formula & space group & system & observed & functional & remark & result \\
\hline
C3GeNb3Sn & Pmm2 & - & - & DFT (PBE) & - & D(E) averaged from about 0.2 eV below to about 0.2 eV above EF 0.400 states/eV per atom \\
MoNbSe2Te2 & Pm & - & - & DFT-LDA & - & volume 22.8 Å³/atom \\
ordered InSe0.25S0.75 & P-6m2 & - & - & MACE-MPA-0+D3(BJ) (machine-learned potential) & - & E_form -0.58 eV atom⁻¹ \\
SnSi4C7 & P-6 & - & - & GFN1-xTB (tight binding) & - & lowest zone-center optical phonon frequency (negative if imaginary) -133.5 1/cm \\
AlB3N3P & Pmm2 & - & - & r2SCAN+D3(BJ) & - & CBM effective mass 0.56 mₑ \\
ordered Zn0.75Hg0.25Te & P63mc & - & - & DFT (PBE) & - & directionally averaged hole effective mass (harmonic mean) 0.165 mₑ \\
tin cadmium oxide SnCdO2 & Cm & ε_biax = -1.5% in the (010) plane, all other strains zero & - & rev-vdW-DF2 & - & strain energy 3.392 meV atom⁻¹; average in-plane normal stress (+ tensile, − compressive) -2.217 GPa \\
Ge11Si & Cm & - & - & DFT (PBE) & doubtful: it includes the strain energy of another functional's geometry & E_form 0.02 eV atom⁻¹ \\
C5GePb6 & Cm & - & - & DFT (PBEsol) & - & D(E) averaged from about 0.4 eV below to about 0.4 eV above EF 0.145 states/eV per atom \\
CsCl-type CoFe & - & -3% uniaxial strain parallel to [110] & - & MEAM (force field) & without LO-TO splitting & ω_max(Γ) 296 1/cm \\
aluminum nitride AlN & F-43m & - & band gap = 5.34 eV (zincblende) & hybrid DFT (HSE06) & - & theoretical band gap Eg 4.59 eV \\
cubic P2Si & - & - & P2Si (phase not stated): bulk modulus = 128.4 GPa (298 K) & PBE+D3 & - & compression modulus 113 GPa \\
diamond-cubic Ge & - & - & highest zone-centre phonon = 301 cm⁻¹ (diamond type, Raman scattering) & SCAN & without LO-TO splitting & ω_max(Γ) 296 1/cm \\
ordered PdGe0.4Si0.6 & C2/m & - & - & MACE-MPA-0 (machine-learned potential) & - & volume 16.1 Å³/atom \\
B6N5Sb & R32 & - & - & rev-vdW-DF2 & - & E_form -0.36 eV atom⁻¹ \\
zinc blende CdTe & - & ε_biax = +1% in the (110) plane, all other strains zero & - & DFT (PBEsol) & - & ⟨dNN⟩ 2.828 Å; min. Cd–1NN distance 2.828 Å; maximum distance from Cd to its first-shell neighbors 2.833 Å \\
yttrium scandium indium nitride YScInN3 & P3m1 & - & - & DFT (PBE) & - & CBM effective mass 0.47 mₑ \\
LiSbSe2 & Cm & - & - & PET-MAD-S 1.6 (machine-learned potential) & - & maximum phonon frequency at Γ (simulation cell) 241.8 1/cm \\
ordered W0.25Mo0.75Se2 & Pmm2 & - & - & HSE06@PBE & - & theoretical Eg^dir 1.602 eV \\
BCCo2Fe2 & Pm & ε = +3% along [100], all other strain components zero & - & DFT (PBEsol) & - & net magnetization 0.73 Bohr magnetons per atom \\
AgB2C2In & P-3m1 & - & - & PET-OMat-S (machine-learned potential) & - & lowest zone-center optical phonon frequency (negative if imaginary) -96.71 1/cm \\
ordered KTa0.5Nb0.5O3 & R3m & +1.5% (0001) biaxial strain & - & DFT (PBE) & - & CBM effective mass 0.77 mₑ \\
indium gallium oxide InGaO3 & R32 & ε_biax = -1.5% in the (11-20) plane, all other strains zero & - & optB88-vdW & - & CBM effective mass 0.18 mₑ \\
ordered Ta0.5Nb0.5C & R-3m & ε = +3% along [11-20], all other strain components zero & - & DFT (PBEsol) & - & D(E) averaged from about 0.2 eV below to about 0.2 eV above EF 0.352 states/eV per atom; mean Fermi speed 7.271 10⁵ m/s; strain energy 17.82 meV atom⁻¹; uniaxial tensile stress (negative in compression) 16.93 GPa \\
ordered Ta0.5Nb0.5Co3 & P4/mmm & - & - & rSCAN & - & D(E) averaged from about 0.2 eV below to about 0.2 eV above EF 0.827 states/eV per atom \\
ordered HgS0.5Se0.5 & R-3m & - & - & DFT (PBE) & doubtful & E_form 0.01 eV atom⁻¹ \\
CsNdTe2 & R-3m & - & - & hybrid DFT (HSE06) & - & largest atomic spin magnetic moment 2.878 Bohr magnetons \\
ordered Hf0.5Zr0.5N & P-3m1 & - & - & MACE-MPA-0 (machine-learned potential) & - & VRH shear modulus G 127.1 GPa; polycrystalline Young's modulus (Hill) 324.8 GPa; single-crystal elastic constant C11 462.5 GPa; single-crystal elastic constant C12 138.1 GPa; single-crystal elastic constant C13 140.4 GPa; single-crystal elastic constant C33 427.0 GPa \\
ordered In0.25Ga0.75N & Cm & -1.5% (100) biaxial strain & In0.25Ga0.75N (alloy, wurtzite, P63mc): band gap = 2.71 eV (film, spectroscopic ellipsometry) & r2SCAN+rVV10 & - & theoretical Eg^dir 1.361 eV \\
ordered Sr0.5Ca0.5RuO3 & I-42m & +2% uniaxial strain parallel to [100] & - & DFT (PBEsol) & - & D(E) averaged from about 0.2 eV below to about 0.2 eV above EF 0.805 states/eV per atom \\
yttrium niobium oxide YNbO4 & Cmmm & - & - & DFT (PBEsol) & - & maximum distance from O to its first-shell neighbors 2.045 Å \\
Nb & Im-3m & - & volume = 17.98 Å³/atom (diffraction) & DFT (PBEsol) & - & volume 17.6 Å³/atom \\